{"compound": "Fe₂Sr₃O₅", "space_group": "Immm", "system": "external pressure of 4 GPa", "method": "vdW-DF-C09", "magnetic moment per atom [Bohr magnetons per atom]": 0.6}
{"compound": "fluorite calcium fluoride", "system": "sheared by +2.25% between the [110] and [001] axes", "method": "HSE06", "calculated energy band gap [eV]": 9.3, "measured": "unstrained CaF2 (Fm-3m): band gap 11.8 eV (indirect)"}
{"compound": "LuLaSe₃", "space_group": "Pnma", "method": "MACE-MPA-0 (machine-learned potential)", "G_H [GPa]": 25.14, "Hill-averaged Young's modulus [GPa]": 65.44, "ν_H": 0.302, "longitudinal wave velocity of the polycrystalline aggregate [km/s]": 3.652, "polycrystalline shear wave velocity [km/s]": 1.946, "θ_D^el [K]": 214.3}
{"compound": "CuNiSr₂", "space_group": "Amm2", "method": "PBEsol", "K_0 [GPa]": 31}
{"compound": "stannite HgCu₂GeS₄", "system": "sheared by +1.12% between the [001] and [110] axes", "method": "r2SCAN", "mean NN distance [angstrom]": 2.303, "minimum distance from S to its nearest neighbors [angstrom]": 2.252, "maximum first-shell bond length around sulfur [angstrom]": 2.573}
{"compound": "Heusler Fe₂MnSi", "system": "-0.75% [001] uniaxial strain", "method": "PET-OMat-S (machine-learned potential)", "ΔE vs. the undeformed cell [meV per atom]": 0.474, "uniaxial stress (tension positive) [GPa]": -1.838}
{"compound": "In₆NP₄As", "space_group": "R3", "system": "(0001) biaxial strain, ε = +1%", "method": "SevenNet-l3i5+D3(BJ) (machine-learned potential)", "ΔE vs. the undeformed cell [meV per atom]": 1.631, "mean in-plane stress σ_∥ (positive = tensile) [GPa]": 1.094}
{"compound": "PtNiCu2", "space_group": "I4/mmm", "method": "r²SCAN+rVV10", "out-of-plane (c-axis) ρλ product [10⁻¹⁶ Ω m²]": 9.691, "energy difference ΔE with respect to the P4/mmm phase [meV per atom]": 5.12}
{"compound": "Ga₂HgSeTe₃", "space_group": "P1", "method": "vdW-DF-cx", "formation energy per atom [eV/atom]": -0.3}
{"compound": "InCs₂Cl₅", "space_group": "I4mm", "method": "HSE06", "calculated E_g (direct) [eV]": 4.934}
{"compound": "VSTe", "space_group": "P3m1", "method": "LDA", "magnetic moment per atom [Bohr magnetons per atom]": 0.0}
{"compound": "Ga₃InP₂Sb₂", "space_group": "P4̄m2", "method": "r²SCANh+SOC", "calculated E_g (direct) [eV]": 0.696}
{"compound": "ordered Mg₀.₅Cd₀.₅S", "space_group": "P3m1", "system": "-2% [11̄00] uniaxial strain", "method": "PBEsol", "average volume per atom [Å³ per atom]": 24}
{"compound": "Mg₃Cd₃S₅Te", "space_group": "P3m1", "method": "r²SCAN+D4", "effective mass of electrons [m_e]": 0.21}
{"compound": "Rb₂FrI₂Br", "space_group": "Cm", "method": "r2SCAN", "calculated energy band gap [eV]": 4.2}
{"compound": "MgBa₂F₆", "space_group": "I4/mmm", "method": "PBEsol", "formation energy per atom [eV/atom]": -3.8}
{"compound": "BiRb₂IO₆", "space_group": "Fm3̄m", "method": "LDA", "remark": "without LO-TO splitting", "top zone-centre optical mode [cm⁻¹]": 623}
{"compound": "ordered HgBr₀.₅I₀.₅", "space_group": "P4₂cm", "system": "in the Au₂BrI lattice", "method": "r²SCAN+D3(BJ)", "average DOS within approximately ±0.2 eV of the Fermi level [states/eV per atom]": 0.912}
{"compound": "HgCd₂MgTe₄", "space_group": "P3m1", "method": "PBEsol", "formation energy per atom [eV/atom]": -0.4}
{"compound": "cristobalite-type AlPO4", "space_group": "I-4", "system": "-1% biaxial strain in the (001) plane", "method": "B1WC", "calculated E_g (direct) [eV]": 7.553, "ΔE vs. the undeformed cell [meV per atom]": 0.668, "mean in-plane stress σ_∥ (positive = tensile) [GPa]": -0.358}
{"compound": "GaIn₃P₃As", "space_group": "Amm2", "method": "r2SCAN", "remark": "without LO-TO splitting", "top zone-centre optical mode [cm⁻¹]": 338}
{"compound": "AgGaO2", "space_group": "I-42d", "method": "PBEsol", "minimum optical phonon frequency ω_min at the Γ point (imaginary modes negative) [cm⁻¹]": 33.58}
{"compound": "CrB4", "space_group": "Immm", "method": "AM05", "formation energy per atom [eV/atom]": -0.4}
{"compound": "Mn2Ni3Ag", "space_group": "P4/mmm", "method": "PET-OMat-S (machine-learned potential)", "formation energy per atom [eV/atom]": 0.0}
{"compound": "CsSeO₄", "space_group": "P1̄", "method": "OFR2", "remark": "doubtful: it relaxed to a cell whose proportions differ from the given one's by over 8%", "harmonic average of the effective mass of holes over crystal directions [m_e]": 7.821}
{"compound": "CsCl₂", "space_group": "C2/m", "system": "in the CsBr₂ lattice", "method": "HLE16", "average high-frequency dielectric constant": 2.408, "zero-frequency electronic refractive index (directional average)": 1.552}
{"compound": "IrEuGe₂", "space_group": "R3̄m", "method": "PBEsol", "average DOS within approximately ±0.2 eV of the Fermi level [states/eV per atom]": 1.062, "mean magnitude of the group velocity on the Fermi surface [10⁵ m/s]": 2.343, "spin polarization ratio near the Fermi energy [%]": 56.32, "max. atomic spin moment m_s [μB]": 6.620, "ν_H": 0.343, "longitudinal wave velocity of the polycrystalline aggregate [km/s]": 3.695}
{"compound": "FePt2Ni", "space_group": "P4/mmm", "system": "-0.5% biaxial strain in the (001) plane", "method": "PBEsol", "average DOS within approximately ±0.2 eV of the Fermi level [states/eV per atom]": 0.899, "mean magnitude of the group velocity on the Fermi surface [10⁵ m/s]": 3.233, "spin polarization ratio near the Fermi energy [%]": -54.09, "max. atomic spin moment m_s [μB]": 3.159, "ΔE vs. the undeformed cell [meV per atom]": 0.752, "mean in-plane stress σ_∥ (positive = tensile) [GPa]": -1.755}
{"compound": "InMnVF6", "space_group": "P312", "method": "PBEsol", "magnetic moment per atom [Bohr magnetons per atom]": 0.8}
{"compound": "silicon tetraiodide", "space_group": "I4̄2m", "method": "rVV10", "average volume per atom [Å³ per atom]": 42, "measured": "SiI4 (Pa-3): volume 42.98 Å³/atom (diffraction)"}
{"compound": "hafnon (hafnium silicate)", "system": "external pressure of 15 GPa", "method": "PBEsol", "average volume per atom [Å³ per atom]": 10, "measured": "HfSiO4 (I41/amd) at ambient pressure: volume 10.73 Å³/atom (diffraction)"}
{"compound": "SnHf₂Mg", "space_group": "P4/mmm", "method": "optB86b-vdW", "remark": "without LO-TO splitting", "top zone-centre optical mode [cm⁻¹]": 263}